clinoenstatite (MgSiO3), +2.4% [100] uniaxial strain
functional: PBEsol
atomic volume: 10.5 Å^3/atom
measured: unstrained MgSiO3 (P21/c): volume = 10.39 Å³/atom (diffraction)

Fe3CuZn4 (space group Im-3m)
functional: PBE
remark: not the ground state
atomic volume: 12.9 Å^3/atom

Mo
functional: LDA
atomic volume: 15.1 Å^3/atom
measured: volume = 15.59 Å³/atom (diffraction)

rhombohedral AlGa2In2As5 (space group R3m, No. 160)
functional: PBEsol
atomic volume: 24.9 Å^3/atom

hexagonal GaSr6N5 (space group P63/mcm, No. 193)
functional: r²SCAN+D3(BJ)
atomic volume: 20.6 Å^3/atom
measured: volume = 20.85 Å³/atom (173 K, diffraction)

α-quartz SiO2 (space group P3121, No. 152), +1% biaxial strain parallel to (11-20)
functional: PET-OMat-S (machine-learned potential)
atomic volume: 13.5 Å^3/atom
measured: unstrained SiO2 (P3221): volume = 12.56 Å³/atom (diffraction)

trigonal Zr2HfN3 (space group P-3m1, No. 164)
functional: PBEsol
atomic volume: 11.6 Å^3/atom

rhombohedral B2NP (space group R3m, No. 160), +2% biaxial strain parallel to (0001)
functional: r²SCAN
atomic volume: 9.1 Å^3/atom

orthorhombic RhMnLiO4 (space group Imma, No. 74), -1% [100] uniaxial strain
functional: PBEsol
atomic volume: 10.1 Å^3/atom

GeC (space group Imm2)
functional: r²SCAN+D3(BJ)
atomic volume: 15.2 Å^3/atom

cubic Ca3NSb (space group Pm-3m, No. 221)
functional: MACE-MPA-0 (machine-learned potential)
atomic volume: 23.1 Å^3/atom
measured: volume = 22.87 Å³/atom (diffraction)

cubic NaH (space group Fm-3m, No. 225)
functional: PET-OMat-S (machine-learned potential)
atomic volume: 14.1 Å^3/atom
measured: volume = 14.53 Å³/atom (diffraction)

AuScSeTe (space group P3m1), at 2 GPa
functional: PBE
atomic volume: 27.7 Å^3/atom

orthorhombic Nb2TaZrN4 (space group Pmm2, No. 25), -3% biaxial strain parallel to (001)
functional: r²SCAN
atomic volume: 10.5 Å^3/atom

tetragonal MgKSb (space group P4/nmm, No. 129)
functional: PBE
atomic volume: 32.6 Å^3/atom
measured: volume = 31.65 Å³/atom (diffraction)

pre-perovskite PbTiO3 (space group I4/m), -1.5% biaxial strain in the (001) plane
functional: PBE
atomic volume: 14.9 Å^3/atom
measured: unstrained PbTiO3 (I4/m): volume = 14.65 Å³/atom (293 K, diffraction)

rhombohedral ScGaO3 (space group R3c, No. 161)
functional: PBE
atomic volume: 11.0 Å^3/atom

monoclinic Ag2H2PCl (space group Pm, No. 6), +1% biaxial strain parallel to (100)
functional: PBE+D3(BJ)
atomic volume: 17.6 Å^3/atom

Y2Sc5N7 (space group R-3m), -0.75% biaxial strain in the (0001) plane
functional: r²SCAN
atomic volume: 12.2 Å^3/atom

tetragonal LiCl (space group I4/mmm, No. 139)
functional: r²SCAN+D4
atomic volume: 19.9 Å^3/atom
measured: LiCl (Fm-3m): volume = 17.00 Å³/atom (diffraction)

orthorhombic NbVCSn (space group Pmm2, No. 25), at 10 gigapascals
functional: MACE-MPA-0 (machine-learned potential)
atomic volume: 16.0 Å^3/atom

MgZn2O3 (space group R3), at 5 GPa
functional: rigid-ion Morse (force field)
atomic volume: 11.4 Å^3/atom

orthorhombic AgPtTa3W3 (space group Pmmm, No. 47), -1.5% biaxial strain parallel to (001)
functional: EAM (force field)
remark: doubtful: it relaxed to a cell whose proportions differ from the given one's by over 8%
atomic volume: 16.8 Å^3/atom

trigonal Si4C3Ge (space group P3m1, No. 156)
functional: LDA
atomic volume: 12.5 Å^3/atom

cubic Zn2Na (space group Fd-3m, No. 227), at 2.5 gigapascals
functional: WC
atomic volume: 17.1 Å^3/atom

cubic PbOSe (space group P213, No. 198)
functional: optB88-vdW
atomic volume: 20.3 Å^3/atom

monoclinic Al2Cu2S3Se (space group C2, No. 5)
functional: PET-OMAD-S+D3(BJ) (machine-learned potential)
atomic volume: 18.2 Å^3/atom

tetragonal Sr2AsH (space group P4/mmm, No. 123)
functional: PET-MAD-S 1.6 (machine-learned potential)
atomic volume: 26.3 Å^3/atom

trigonal NbTaC (space group P3m1, No. 156), +3% biaxial strain parallel to (10-10)
functional: PBEsol
atomic volume: 14.2 Å^3/atom

orthorhombic PtGd2Dy (space group Pnma, No. 62)
functional: PBE+U
atomic volume: 28.5 Å^3/atom

Ga3AlN4 (space group P3m1)
functional: GFN1-xTB (tight binding)
atomic volume: 12.8 Å^3/atom

tetragonal NbZr2Hf2N5 (space group I4/mmm, No. 139), at 2.5 gigapascals
functional: PBE
atomic volume: 11.6 Å^3/atom